{"formula": "CsCoC4O4", "sg": "I-4", "xc": "DFT (r2SCAN)", "unit cell dimension a [Å]": 8.325, "cell parameter along the c axis [Å]": 5.312, "crystallographic density Dx [g/cm3]": 2.741, "mean nearest-neighbour distance [Å]": 1.423, "distance from cobalt to the closest atom in its first coordination shell [Å]": 1.739, "distance from cobalt to the furthest atom in its first coordination sphere [Å]": 1.739}
{"formula": "TiSnPtTe6", "sg": "Cm", "xc": "TPSS", "remark": "doubtful: it includes the strain energy of another functional's geometry", "formation energy from the elements [eV atom⁻¹]": -0.35}
{"formula": "monoclinic Bi₂Ir", "sg": "C2/m, no. 12", "xc": "SevenNet-l3i5 (machine-learned potential)", "Hill shear modulus [GPa]": 8.81, "Hill-averaged Young's modulus [GPa]": 24.64, "isotropic Poisson ratio (VRH)": 0.399, "polycrystalline longitudinal sound velocity [km s⁻¹]": 2.023, "polycrystalline transverse sound velocity [km s⁻¹]": 0.830, "elastic-constant Debye temperature TD [K]": 93.92}
{"formula": "tetragonal AlLa₂O₆Sc", "sg": "I4/m, no. 87", "xc": "RPA@r2SCAN", "formation energy from the elements [eV atom⁻¹]": -3.70}
{"formula": "orthorhombic MoO₈V₂", "sg": "Cmm2, no. 35", "case": "uniaxially strained by +1.5% along [100]", "xc": "PBEsol+U", "mean atomic volume [Å³ per atom]": 12.9, "measured": "unstrained MoO8V2 (Cmm2): volume = 13.18 Å³/atom (diffraction)"}
{"formula": "beta-InSe", "sg": "P6₃/mmc, no. 194", "case": "uniaxially strained by +1% along [0001]", "xc": "GW (G0W0@HSE06)", "theoretical VBM–CBM gap [eV]": 1.64, "measured": "unstrained InSe (P63/mmc): band gap = 1.34 eV (12 K, photoluminescence)"}
{"formula": "tetragonal AuC₄CuK₂", "sg": "P4/mmm, no. 123", "xc": "DFT (r2SCAN)", "mean atomic volume [Å³ per atom]": 22.9}
{"formula": "rhombohedral O₁₂UY₆", "sg": "R-3, no. 148", "xc": "DFT (PBEsol)", "mean atomic volume [Å³ per atom]": 13.8}
{"formula": "monoclinic AlBGaP₃", "sg": "Cm, no. 8", "xc": "DFT (LDA)", "mean atomic volume [Å³ per atom]": 16.8}
{"formula": "tetragonal AlBiGa₂N₄", "sg": "I-4, no. 82", "xc": "hybrid DFT (HSE06)", "mean atomic volume [Å³ per atom]": 13.0}
{"formula": "tetragonal As₂GaIn₂P", "sg": "I-4m2, no. 119", "xc": "DFT (r2SCAN)", "bulk modulus B0 [GPa]": 65}
{"formula": "orthorhombic AlCuTe₂", "sg": "Pmn2₁, no. 31", "xc": "SG4", "remark": "without LO-TO splitting", "highest Γ-point phonon frequency [cm^-1]": 347}
{"formula": "In3Ga2Sb5", "sg": "I-4m2", "xc": "hybrid DFT (HSE06)", "theoretical minimum direct band gap [eV]": 0.310}
{"formula": "orthorhombic AgScSrTe₃", "sg": "Cmcm, no. 63", "xc": "DFT (r2SCAN)", "elastic-constant Debye temperature TD [K]": 180.2}
{"formula": "rhombohedral PtS₆Se₂Zr₃", "sg": "R-3m, no. 166", "xc": "DFT (r2SCAN)", "mean atomic volume [Å³ per atom]": 23.4}
{"formula": "orthorhombic AgAlO₂", "xc": "DFT (PBEsol)", "median photon energy of the optical transitions [eV]": 6.957}
{"formula": "monoclinic AuCu₃In₅Sn₃", "sg": "Cm, no. 8", "xc": "hybrid DFT (HSE06)", "formation energy from the elements [eV atom⁻¹]": -0.07}
{"formula": "monoclinic AlIn₅P₆", "sg": "Pm, no. 6", "case": "(010) in-plane biaxial strain of +2.25%, no out-of-plane cell relaxation", "xc": "DFT (r2SCAN)", "directionally averaged hole effective mass (harmonic mean) [m_e]": 0.189, "strain energy per atom [meV/atom]": 12.72, "avg. in-plane stress (+ = tension) [GPa]": 3.519}
{"formula": "Ga8Se5S3", "sg": "P3m1", "xc": "r2SCAN+D3(BJ)", "theoretical VBM–CBM gap [eV]": 1.54}
{"formula": "cubic C₃Sc₄", "sg": "I-43d, no. 220", "case": "(110) in-plane biaxial strain of -2.4%, no out-of-plane cell relaxation", "xc": "SevenNet-l3i5 (machine-learned potential)", "strain energy per atom [meV/atom]": 17.03, "avg. in-plane stress (+ = tension) [GPa]": -8.855}
{"formula": "tetragonal AgPdTi₈Zn₂", "sg": "I4/mmm, no. 139", "case": "uniaxially strained by -0.5% along [001]", "xc": "PET-MAD-S 1.6 (machine-learned potential)", "remark": "doubtful: it relaxed to a cell whose proportions differ from the given one's by over 8%", "mean atomic volume [Å³ per atom]": 16.3}
{"formula": "tetragonal FH₄InNa₂O₄", "sg": "P4/nmm, no. 129", "xc": "DFT (LDA)", "remark": "doubtful", "directionally averaged hole effective mass (harmonic mean) [m_e]": 4.694}
{"formula": "monoclinic Ba₂H₃N₃Sr₄", "sg": "C2/m, no. 12", "case": "under biaxial strain of +1.5% in the (010) plane", "xc": "DFT (PBEsol)", "remark": "doubtful", "directionally averaged hole effective mass (harmonic mean) [m_e]": 1.640}
{"formula": "Mg2SbP3", "sg": "Cmc21", "xc": "DFT (PBEsol)", "formation energy from the elements [eV atom⁻¹]": -0.19}